Task: estimate the PET-MAD-S 1.6 (machine-learned potential) result for Nb₂VN₃ (space group R32, #155) (+2.4% uniaxial strain along [1-100]).
Answer: energy relative to the unstrained cell 8.540 meV/atom and uniaxial stress, positive in tension 11.01 GPa

Task: estimate the r2SCAN meta-GGA result for Fe₂CoGe (space group P4/mmm, #123) (remark: doubtful).
Answer: formation energy -0.06 eV per atom

Task: estimate the DFT-LDA result for SrGeS3 (space group Pm-3m).
Answer: Poisson's ratio (Hill average) 0.299, longitudinal speed of sound in a polycrystal 5.431 km/s, transverse speed of sound in a polycrystal 2.906 km/s and elastic Debye temperature 350.9 K

Q: What does SevenNet-l3i5 (machine-learned potential) give for TaNb6Co6 (space group R-3m) (+1.5% biaxial strain in the (10-10) plane)?
A: The volume is 14.7 Å³ per atom.

Q: What does DFT-LDA give for Cu₄MnSi₂S₇ (space group C2, #5)?
A: The net magnetic moment is 0.36 μB per atom.

Task: estimate the r2SCAN meta-GGA result for Pt₂NiAgCu₈ (space group P2/m, #10) (remark: doubtful: it includes the strain energy of another functional's geometry).
Answer: formation energy -0.04 eV per atom

Task: estimate the r2SCAN meta-GGA result for K2Sn4SeS7 (space group P1) (+3% biaxial strain in the (010) plane, other dimensions held).
Answer: theoretical band gap 1.99 eV

Task: estimate the HSE06+D3(BJ) result for MgZn₅O₆ (space group C222, #21) (+1.6% biaxial strain in the (010) plane).
Answer: theoretical band gap 2.72 eV

Q: What does GGA-PBEsol give for AgZnTe₂ (space group I-42d, #122) (+1.5% uniaxial strain along [110])?
A: The volume is 28.9 Å³ per atom.

Task: estimate the HSE06 hybrid DFT result for Al2PSb (space group I-42d) (-1.6% uniaxial strain along [100]).
Answer: mean electron effective mass 0.33 electron masses

Q: What does GGA-PBEsol give for Gd₃RuO₇ (space group Cmcm, #63) (-2.25% biaxial strain in the (010) plane)?
A: The volume is 12.5 Å³ per atom.
In the lab, unstrained Gd3RuO7 (Cmcm) shows a volume of 13.11 Å³/atom (diffraction).

Task: estimate the OFR2 result for Ta₄IrZn₃ (space group Pmmm, #47) (on the lattice of Hf4IrZn3).
Answer: density of states within about 0.2 eV of the Fermi level 0.998 states/eV per atom

Q: What does r2SCAN meta-GGA give for Cd₄Mg₃S₆Se (space group R3m, #160)?
A: The formation energy is -1.13 eV per atom.

Q: What does r2SCAN meta-GGA give for HfCdGa₂ (space group P4/mmm, #123)?
A: The density of states within about 0.2 eV of the Fermi level is 0.308 states/eV per atom, the mean Fermi velocity is 7.947 10⁵ m/s, the shear modulus (Hill average) is 50.82 GPa, the Young's modulus (Hill average) is 131.5 GPa, the elastic constant C11 is 166.4 GPa and the elastic constant C12 is 78.79 GPa.

Task: estimate the r2SCAN meta-GGA result for Lu₄Sb₂BiAs (space group R3m, #160) (R3m order with 20% unlike pairs).
Answer: volume 27.0 Å³ per atom

Q: What does PET-MAD-S 1.6 (machine-learned potential) give for Rb₂LiNF₆ (space group Fm-3m, #225)?
A: The shear modulus (Hill average) is 21.28 GPa, the Young's modulus (Hill average) is 56.12 GPa, the elastic constant C11 is 61.90 GPa, the elastic constant C12 is 46.51 GPa, the elastic constant C44 is 40.81 GPa and the Poisson's ratio (Hill average) is 0.319.

Q: What does HSE06 hybrid DFT give for Ba₃Cu₆SiGe₂ (space group C2/m, #12) (+2.25% biaxial strain in the (001) plane) (remark: doubtful)?
A: The energy relative to the unstrained cell is 10.59 meV/atom.

Q: What does r2SCAN meta-GGA give for TiNbCo₂Cu (space group Ama2, #40)?
A: The density of states within about 0.4 eV of the Fermi level is 0.772 states/eV per atom and the energy relative to the Pmc21 order is -2.599 meV/atom.

Q: What does r2SCAN meta-GGA give for wurtzite ZnTe (space group P63mc) (-1.6% biaxial strain in the (10-10) plane)?
A: The mean electron effective mass is 0.20 electron masses.
In experiments on unstrained ZnTe (cubic (Td), F-43m), the electron mass is 0.12 m_e (single crystal).

Task: estimate the DFT-LDA result for Mn₄Fe₂PtNi₃ (space group P4mm, #99).
Answer: net magnetic moment 1.30 μB per atom

Task: estimate the r2SCAN meta-GGA result for CaGeSe2O8 (space group R-3m).
Answer: density 4.054 g/cm³, mean distance to the nearest neighbour 1.765 Å, lattice constant a 5.656 Å, lattice constant c 17.68 Å and mean distance from the Se site to its 4 nearest neighbours 1.655 Å

Q: What does GGA-PBEsol give for Fe₁₃Ga₃ (space group Amm2, #38)?
A: The density of states within about 0.4 eV of the Fermi level is 0.890 states/eV per atom, the spin polarisation near the Fermi level is -18.39 % and the largest spin moment on one atom is 2.365 μB.

Task: estimate the r2SCAN meta-GGA result for NiTiO3 (space group R32) (R32 order with 88% unlike pairs) (remark: not the ground state).
Answer: formation energy -2.48 eV per atom
When NiTiO3 (R-3) is measured, the formation enthalpy is -1201 kJ/mol, or -2.4904 eV/atom (298 K).

Q: What does r²SCAN+D3(BJ) give for C₅H₅BrClN (space group Pca2₁, #29) (at 1.5 GPa)?
A: The longest distance from H to its first shell of neighbours is 1.081 Å and the change in volume is -8.061 %.